Compound & Symmetry & Case & experimental value & Method & Remark & Result \\
\hline
orthorhombic MoZn$_2$ & Cmcm & - & - & DFT-PBEsol & - & atomic volume 14.3 A^3/atom \\
trigonal BaSrIn$_2$P$_2$ & P-3m1 & - & - & MACE-MPA-0 (machine-learned potential) & - & K$_0$ 38 GPa \\
cubic Y$_2$Ni$_2$O$_7$ & Fd-3m & - & - & PET-OMAD-S (machine-learned potential) & - & atomic volume 10.6 A^3/atom \\
trigonal Ba$_3$SrZn$_3$Br$_{14}$ & P31m & - & - & TM & - & computed lowest direct band-gap energy E$_{dir}$ 3.144 eV \\
Mn3CdO4 & Pmmm & - & - & DFT-r2SCAN & not the ground state & computed band gap 0.00 eV \\
Y3Se4 & R-3m & - & - & rVV10 & - & lowest optical-branch frequency at the BZ center (negative for an imaginary mode) 43.53 cm⁻¹ \\
orthorhombic Zn$_8$SSe$_2$Te$_5$ & Pmm2 & - & - & PET-OMAD-S+D3(BJ) (machine-learned potential) & - & K$_0$ 60 GPa \\
monoclinic Sr$_4$CuAg$_3$Zn$_2$ & Cm & (001) biaxial strain, ε = -1% & - & r²SCAN+D3(BJ) & doubtful & electronic density of states near the Fermi level (within about 0.2 eV) 0.458 states/eV per atom \\
Ta3Pd & Cmmm & at 12 GPa & - & DFT (LDA) & - & electronic density of states near the Fermi level (within about 0.2 eV) 0.864 states/eV per atom; mean Fermi velocity ⟨v$_F$⟩ 4.405 10⁵ m/s \\
Sc3Mn2IrSnGe2 & Amm2 & +4.5% uniaxial strain along [010] & - & DFT-r2SCAN & - & net magnetization 0.78 Bohr magnetons per atom \\
monoclinic Hf$_4$ZrTi$_3$O$_4$ & Cm & (010) biaxial strain, ε = -1.6% & - & MACE-MPA-0 (machine-learned potential) & - & atomic volume 14.1 A^3/atom \\
orthorhombic Ca$_2$MgCo$_2$ & Immm & - & - & BEEF-vdW & - & enthalpy of formation 0.13 eV/atom \\
tetragonal Mn$_4$HgO$_5$ & I4/m & - & - & SevenNet-0 (machine-learned potential) & - & K$_0$ 125 GPa \\
monoclinic Zn$_2$CdPb$_4$STe$_6$ & Cm & - & - & DFT-r2SCAN & - & atomic volume 32.8 A^3/atom \\
orthorhombic ZnGeP$_2$ & Aem2 & - & ZnGeP2 (I-42d): volume 20.05 Å³/atom (diffraction) & DFT-PBEsol & - & atomic volume 19.9 A^3/atom \\
trigonal PtTiNb$_2$S$_8$ & P3m1 & 4.5 GPa & - & r²SCAN+D3(BJ) & - & a-axis length 3.379 Å; c 21.49 Å; density 5.356 g/cm^3; average nearest-neighbor distance ⟨d$_{NN}$⟩ 2.419 Å; shortest bond length from S to its first coordination sphere 2.346 Å; distance from S to its farthest first-shell neighbor 2.465 Å \\
ScTiRu6B & P4/nmm & - & - & TM & doubtful: it includes the strain energy of another functional's geometry & configurational energy (F-43m ordering taken as zero) -16.10 meV atom⁻¹ \\
cubic TaCo$_4$Cu & F-43m & - & - & PET-OMat-S (machine-learned potential) & - & polycrystalline longitudinal sound velocity 5.163 km/s; polycrystalline shear wave velocity 2.661 km/s; Debye temperature (elastic) 387.6 K \\
tetragonal Hf$_2$Sn & I4/mcm & - & - & DFT-PBEsol & - & atomic volume 21.5 A^3/atom \\
rhombohedral NiCo$_2$CuAl$_4$ & R-3m & - & - & DFT-HSE06 & - & computed band gap 0.00 eV \\
orthorhombic ScMo$_2$AlIn$_3$ & Fmm2 & - & - & DFT-r2SCAN & - & atomic volume 19.1 A^3/atom \\
trigonal Al$_2$B$_6$N$_5$P$_3$ & P3m1 & - & - & DFT-PBEsol & - & atomic volume 9.2 A^3/atom \\
rhombohedral Cu$_6$Pb & R-3m & - & - & AM05 & - & electronic density of states near the Fermi level (within about 0.2 eV) 0.305 states/eV per atom \\
NiAuAgIn & I-4m2 & at 6 GPa & - & SCAN & - & atomic volume 15.4 A^3/atom \\